{"compound": "Ta7WCN5", "space_group": "Amm2, #38", "method": "PBE", "density of electronic states g(E) within roughly 0.4 eV on either side of the Fermi level [states/eV per atom]": 0.370}
{"compound": "NaNbO3 (sodium niobate)", "space_group": "R3m, #160", "method": "PBEsol", "remark": "doubtful", "average nearest-neighbor distance [Å]": 2.004}
{"compound": "magnesium zinc oxide MgZnO2", "space_group": "Pmc21, #26", "system": "+1.5% shear, axes [001] and [100]", "method": "PBEsol", "computed minimum direct band gap [eV]": 2.002, "experiment": "MgZnO2 (alloy, P63mc): band gap 4.5 eV (film)"}
{"compound": "silver aluminum gallium selenide Ag2AlGaSe4", "space_group": "I-4, #82", "method": "LDA", "Debye temperature Θ_D from the average sound velocity [K]": 224.2}
{"compound": "AlBN2", "space_group": "P3m1, #156", "system": "4 GPa", "method": "PBEsol+D3(BJ)", "m_h* (harmonic average over directions) [m_0]": 0.829}
{"compound": "cubic potassium hexafluorosilicate", "space_group": "Fm-3m, #225", "method": "MS2", "remark": "doubtful", "m_h* (harmonic average over directions) [m_0]": 5.588}
{"compound": "barium zirconium lead oxide Ba2ZrPbO6", "space_group": "Fm-3m, #225", "method": "PBE", "remark": "without LO-TO splitting", "top zone-centre optical mode [1/cm]": 707}
{"compound": "In (indium)", "space_group": "Pm-3m, #221", "method": "PBE", "density of electronic states g(E) within roughly 0.2 eV on either side of the Fermi level [states/eV per atom]": 0.562, "mean carrier speed at the Fermi energy [10⁵ m/s]": 12.97, "elastic stiffness constant C11 [GPa]": 79.45, "elastic stiffness constant C12 [GPa]": 10.30, "elastic stiffness constant C44 [GPa]": -5.77}
{"compound": "HfO2", "space_group": "Pca21", "method": "r²SCAN+D3(BJ)", "atomic volume [Å3/atom]": 11.0, "experiment": "HfO2 (P21/c): volume 11.53 Å³/atom (diffraction)"}
{"compound": "half-Heusler LuPtBi", "method": "PBEsol", "cell parameter a [Å]": 6.581, "crystal density [g/cm^3]": 13.49, "average nearest-neighbor distance [Å]": 2.850, "experiment": "a = 6.586 Å (295 K, powder X-ray diffraction refinement)"}
{"compound": "InGa3B4O12", "space_group": "R32, #155", "system": "-1.6% (0001) biaxial strain", "method": "PBE", "computed band-gap energy [eV]": 2.48}
{"compound": "2H-NbS2", "space_group": "P63/mmc", "method": "GFN1-xTB (tight binding)", "remark": "without LO-TO splitting", "top zone-centre optical mode [1/cm]": 340, "experiment": "NbS2 (3-layer polytype, R3m): highest zone-centre phonon 450 cm⁻¹ (Raman spectroscopy)"}